When GeSi₂N₄ in R3m is calculated with DFT (PBEsol), the atomic volume is 9 Å3/atom.
When B₃N₂P in Imm2 is calculated with PET-OMAD-S (machine-learned potential), the atomic volume is 8 Å3/atom.
We ran SevenNet-l3i5 (machine-learned potential) on SnFe₂PbO₆ in R3 and found that its atomic volume is 13 Å3/atom.
When MoZrHfN₃ in Imm2 is calculated with MACE-MPA-0 (machine-learned potential), the atomic volume is 12 Å3/atom.
When VHfO₄ in P4̄m2 is calculated with MACE-MPA-0 (machine-learned potential), the atomic volume is 10 Å3/atom.
When PtAu in R-3m (+1.6% biaxial strain in the (0001) plane) is calculated with EAM (force field), the atomic volume is 17 Å3/atom.
We ran r²SCAN+D3(BJ) on Lu₂Si₂O₇ in P2₁/m and found that its atomic volume is 12 Å3/atom. Experiment gives Lu2Si2O7 (C2/m) a volume of 12.51 Å³/atom (293 K, diffraction).
We ran r²SCAN+D3(BJ)-ATM on SnHf₂SiO₈ in I4̄m2 ((100) biaxial strain, ε = +1.5%) and found that its atomic volume is 12 Å3/atom.